Calculated properties

Q: What does PET-OMAD-S (machine-learned potential) give for Al$_5$PAs$_3$Sb (Cm, #8)?
A: The formation energy is -0.38 eV per atom.

Task: estimate the SevenNet-l3i5+D3(BJ) (machine-learned potential) result for Al$_3$In$_3$S$_2$Se$_4$ (Cm, #8).
Answer: formation energy -0.60 eV per atom

Q: What does PET-OMAD-S (machine-learned potential) give for ordered Mg$_{0.2}$Hg$_{0.8}$S (R3m, #160)?
A: The formation energy is -0.43 eV per atom.

Task: estimate the PET-MAD-S 1.6 (machine-learned potential) result for ordered Ta$_{0.75}$Nb$_{0.25}$C (P4/mmm, #123).
Answer: formation energy -0.72 eV per atom

Task: estimate the SevenNet-0 (machine-learned potential) result for Ba$_6$BiLiN$_2$ (P-6m2, #187).
Answer: formation energy -0.60 eV per atom

Task: estimate the PBEsol result for Ni$_3$Co$_2$ (Immm, #71).
Answer: formation energy 0.00 eV per atom

Task: estimate the PBE result for hexagonal gadolinia.
Answer: formation energy -3.44 eV per atom
Measurements on Gd2O3 (Ia-3) find a formation enthalpy of -1819.6 kJ/mol (298.15 K).

Q: What does LAK give for HgCdCr$_{12}$Ge$_2$ (Fm-3, #202)?
A: The formation energy is 0.77 eV per atom.

Task: estimate the PBEsol result for Cr$_2$ThB$_6$ (Immm, #71).
Answer: formation energy -0.65 eV per atom

Q: What does PBEsol give for ordered Hf$_{0.5}$Ti$_{0.5}$Ge (Pmma, #51)?
A: The formation energy is -0.53 eV per atom.

Task: estimate the PBE result for Sn$_4$CdZnO$_6$ (Cm, #8).
Answer: formation energy -1.20 eV per atom

Q: What does PET-OMat-S (machine-learned potential) give for CdAs (Pbca, #61)?
A: The formation energy is -0.08 eV per atom.

Q: What does PBEsol give for TiSiO$_4$ (titanium orthosilicate) (Cmmm, #65)?
A: The formation energy is -2.93 eV per atom.

Q: What does r2SCAN+D4 give for wurtzite gallium antimonide?
A: The formation energy is -0.20 eV per atom.
As measured, GaSb (F-43m) has a formation enthalpy of -41.9 kJ/mol, or -0.217 eV per atom.

Task: estimate the PET-MAD-S 1.6 (machine-learned potential) result for CuPt (C2/m, #12).
Answer: formation energy -0.13 eV per atom

Q: What does rev-vdW-DF2 give for CdCl2 (R-3m)?
A: The formation energy is -1.23 eV per atom.
Experimentally, it has a formation enthalpy of -391.5 kJ/mol, or -1.353 eV/atom (298 K).

Q: What does MACE-MPA-0 (machine-learned potential) give for Ca$_4$Se$_3$O (Pm-3m, #221)?
A: The formation energy is -2.05 eV per atom.

Task: estimate the MACE-MPA-0 (machine-learned potential) result for a 2D form of ordered Mo$_{0.25}$W$_{0.75}$Te$_2$.
Answer: formation energy -0.17 eV per atom

Q: What does LAK give for MgSiO$_3$ (magnesium metasilicate) (C2/m, #12) (remark: doubtful: it includes the strain energy of another functional's geometry)?
A: The formation energy is -3.07 eV per atom.
As measured, MgSiO3 (I) has a formation enthalpy of -1548.9 kJ/mol (298.15 K, HF solution calorimetry).

Task: estimate the TPSS result for Ga$_3$In$_3$Te$_5$Se (Pm, #6) (remark: doubtful: it includes the strain energy of another functional's geometry).
Answer: formation energy -0.26 eV per atom

Q: What does PBEsol give for ordered Ga$_{0.5}$Al$_{0.5}$As (Cm, #8)?
A: The formation energy is -0.37 eV per atom.

Q: What does PBE give for HfSiO$_4$ (hafnium orthosilicate) (Fmmm, #69) (remark: doubtful: it includes the strain energy of another functional's geometry)?
A: The formation energy is -3.08 eV per atom.
Experimentally, HfSiO4 (hafnon (zircon structure), I41/amd) has a formation enthalpy of -2050.6 kJ/mol (298 K, drop solution calorimetry).

Task: estimate the PBE result for GaInAlB$_3$N$_3$P$_3$ (P3, #143).
Answer: formation energy -0.44 eV per atom

Task: estimate the PBEsol result for In$_2$NAs (P3m1, #156).
Answer: formation energy 0.12 eV per atom